Computed values

| formula | space group | case | method | remark | result | lab value |
|---|---|---|---|---|---|---|
| rhombohedral CuGaSi2O6 | R3 | +2% biaxial strain in the (0001) plane, other dimensions held | SevenNet-l3i5 (machine-learned potential) | - | energy relative to the unstrained cell 10.94 meV/atom; mean in-plane stress, positive in tension 9.275 GPa | - |
| monoclinic VMo3SSe7 | Pm | - | rev-vdW-DF2 | - | volume 20.0 Å³ per atom | - |
| cubic Pd2Sn3Pb | Pn-3m | - | r2SCAN meta-GGA | - | energy of formation -0.30 eV per atom | - |
| Sc2TiN3 | Cmmm | - | DFT (PBEsol) | - | volume 10.4 Å³ per atom | - |
| rhombohedral Pd3Co2AgIn2 | R3m | - | HISS | - | net moment 0.66 μB per atom | - |
| orthorhombic Co3PtAl4 | Pmmm | - | SevenNet-0 (machine-learned potential) | doubtful: it relaxed to a cell whose proportions differ from the given one's by over 8% | bulk modulus 177 GPa | - |
| orthorhombic Mg3Zn2S2Te3 | Imm2 | - | AM05 | - | volume 27.1 Å³ per atom | - |
| ZnCl2 | - | nanosheet, -0.75% biaxial strain in its plane | DFT (PBEsol) | - | ionization potential 7.67 eV | - |
| Pb4HgTe5 | I4/mmm | -1% biaxial strain in the (001) plane | DFT (PBEsol) | - | energy relative to the unstrained cell 2.491 meV/atom; mean in-plane stress, positive in tension -1.163 GPa | - |
| monoclinic PtAgBr6 | C2/m | - | r2SCAN+D3(BJ) | - | density of states within about 0.2 eV of the Fermi level 0.399 states/eV per atom | - |
| monoclinic AgTeO3 | P21/m | - | HSE06 hybrid DFT | - | computed band gap 2.48 eV | - |
| A15 V3Ge | Pm-3n | - | r2SCAN meta-GGA | - | volume 13.3 Å³ per atom | volume 13.48 Å³/atom (diffraction) |